DFT results

Sn4CGe3 [P-4m2]
functional: AM05
density of states within about 0.2 eV of the Fermi level: 0.164 states/eV per atom

Al2 In1 N5 Sc2 [R3̄m], biaxially strained by -3.6% in the (0001) plane
functional: PET-MAD-S 1.6 (machine-learned potential)
energy relative to the unstrained cell: 48.23 meV/atom
mean in-plane stress, positive in tension: -22.11 GPa

S2 Se2 Sn1 Ti1 [Pm]
functional: LDA
density of states within about 0.2 eV of the Fermi level: 0.270 states/eV per atom

In1 Mg2 Sn1 Sr1 [I4mm], shear strain of +1.8% between the [110] and [001] directions
functional: r2SCAN
mean distance to the nearest neighbour: 3.013 Å
shortest distance from Mg to its first shell of neighbours: 2.908 Å
longest distance from Mg to its first shell of neighbours: 2.937 Å

Al3 Nb2 Ni1 [P6₃/mmc]
functional: r2SCAN
density of states within about 0.4 eV of the Fermi level: 0.460 states/eV per atom

HfZr2TiO8 [Cmm2]
functional: PET-OMAD-S (machine-learned potential)
shear modulus (Hill average): 66.31 GPa
Young's modulus (Hill average): 179.9 GPa
Poisson's ratio (Hill average): 0.356
longitudinal speed of sound in a polycrystal: 6.931 km/s
transverse speed of sound in a polycrystal: 3.273 km/s
elastic Debye temperature: 478.9 K

Ge1 Ni1 Si1 Zr1 [Pmn2₁]
functional: WC
density of states within about 0.2 eV of the Fermi level: 0.273 states/eV per atom

Al1 Cs2 F6 Na1 [Fm3̄m]
functional: HSE06
remark: doubtful: it includes the strain energy of another functional's geometry
formation energy: -3.27 eV/atom

InGa2N2As [Imm2]
functional: r2SCAN
density of states within about 0.2 eV of the Fermi level: 0.103 states/eV per atom

As1 La1 O6 Ra2 [Fm3̄m]
functional: r2SCAN
calculated band gap: 4.29 eV

CuAgZnSiSTe3 [P1], -0.8% biaxial strain in the (001) plane
functional: HSE06
calculated band gap: 1.17 eV

ScMnPb [P63/mmc]
functional: HSE06
density of states within about 0.2 eV of the Fermi level: 0.634 states/eV per atom
spin polarisation near the Fermi level: -43.11 %
largest spin moment on one atom: 4.499 μB

ordered Ga₀.₈Al₀.₂P [Imm2]
functional: r2SCAN
hole mass (harmonic mean over directions): 0.253 m_e

Ti2MoZr6N3 [C2/m], -3% uniaxial strain along [010]
functional: SOGGA11
calculated band gap: 0.00 eV

Rb3RhH6 [Fm-3m], -0.8% uniaxial strain along [110]
functional: HISS+SOC
calculated band gap: 5.17 eV

B1 Mg3 N3 [P4/mmm]
functional: HSE06
calculated smallest direct gap: 1.494 eV

Au2 Cu1 Fr1 Se2 [C2/m]
functional: HSE06
calculated smallest direct gap: 2.430 eV

Hf1 Se2 Te2 Ti1 [P2/m]
functional: HSE06+D3(BJ)
bulk modulus: 38 GPa

Ga3 P2 Sb1 [Imm2]
functional: PBEsol
remark: without LO-TO splitting
highest zone-center phonon: 364 cm-1
lab value: Ga3 P2 Sb1 (alloy, F-43m): highest zone-centre phonon 335 cm⁻¹ (film, Raman scattering)

Mg1 Rh1 Zr2 [P4mm], pressurized to 6 GPa
functional: PBEsol
remark: without LO-TO splitting
highest zone-center phonon: 311 cm-1

Ba1 Cd1 Zn1 [C2/m]
functional: HSE06
formation energy: -0.26 eV/atom

Al1 Au1 Ca1 [P6̄2m], cell parameters taken from CaCuAl
functional: HISS
density of states within about 0.2 eV of the Fermi level: 0.426 states/eV per atom

Cs2LiAlCl6 [Fm-3m], at 1 GPa
functional: r2SCAN
volume: 24.8 Å³/atom

B4 Bi1 P1 Sb2 [R3m]
functional: evGW0@PBEsol
calculated band gap: 0.70 eV

ordered Ba₀.₅Ca₀.₅F [R3̄m]
functional: PBEsol
lowest optical phonon at the zone centre (negative if imaginary): 106.2 cm⁻¹

Ti3SnO8 [P-43m]
functional: HSE06
calculated band gap: 3.92 eV

MoPt2Ag [P4/mmm]
functional: PBEsol
bulk modulus: 224 GPa

Au1 Co1 P2 Sr2 [P6̄m2]
functional: HSE06
remark: doubtful
magnetic moment: 0.32 μB/atom

Cu1 Ni1 Sb2 Sr2 [P6̄m2], biaxially strained by +1.2% in the (0001) plane
functional: PBEsol
volume: 25.3 Å³/atom

Rh6 Sn1 W1 [P4/mmm]
functional: r2SCAN
lattice constant a: 3.872 Å
lattice constant c: 7.782 Å
density: 13.09 g/cm³
mean distance to the nearest neighbour: 2.688 Å

Mo1 Ti2 Zr1 [P4/mmm]
functional: r2SCAN
resistivity times mean free path, ρλ (in the basal plane): 5.985 10⁻¹⁶ Ω m²
resistivity times mean free path, ρλ (along c): 12.54 10⁻¹⁶ Ω m²

Au1 Ba2 N1 [R3m]
functional: r2SCAN
remark: doubtful
hole mass (harmonic mean over directions): 1.199 m_e